Simulation summary

We ran PBEsol, harmonic, on the crystal relaxed again in that on beta-Bi₂Mo₂O₉ (remark: without LO-TO splitting) and found that its maximum zone-center phonon frequency (no LO-TO splitting) is 903 cm⁻¹.
We ran PBE0 on Ag₇P₃PbS₁₂ (P2₁/c, monoclinic) (remark: it relaxed far from the starting structure) and found that its calculated VBM–CBM gap is 3.54 eV. As measured, Ag7P3PbS12 (monoclinic) has a band gap of 2.09 eV.
When rock-salt CaSe (r2SCAN+rVV10 optimized structure) is calculated with DFT-r2SCAN (remark: of the electrons alone, at long wavelengths), the refractive index n is 2.26 and the birefringence is 0.000. In the lab, it shows a refractive index of 2.292 (at 555 nm).
We ran rVV10 on titanium germanide (Ti₅Ge₃) (P6₃/mcm, hexagonal) and found that its total magnetic moment per atom is 0.00 μB per atom.
When potassium vanadium oxide (KV₄O₁₀) (Cmcm, orthorhombic) is calculated with vdW-DF3-opt2, the unit cell dimension a is 3.665 angstrom, the lattice parameter b is 11.398 angstrom and the lattice constant c is 18.822 angstrom. In the lab, KV4O10 (Cmcm) shows a = 3.678, b = 11.612, c = 18.633 Å (diffraction, on the paper's own axes).
When Br₉Rb₃Sb₂ (P3̄m1, trigonal) is calculated with r2SCAN+rVV10, the average volume per atom is 35.5 A^3/atom. As measured, Br9Rb3Sb2 (P-3m1) has a volume of 37.89 Å³/atom (diffraction).
We ran optB86b-vdW on rock-salt HPd and found that its incompressibility is 187 GPa. In the lab, it shows a bulk modulus of 130 GPa (298 K, DAC XRD compression).
When FeGa3 (P42/mnm) is calculated with revPBE, the unit cell dimension a is 6.305 angstrom and the lattice constant c is 6.620 angstrom. As measured, it has a = 6.263, c = 6.555 Å (tetragonal FeGa3 type, powder, X-ray diffraction).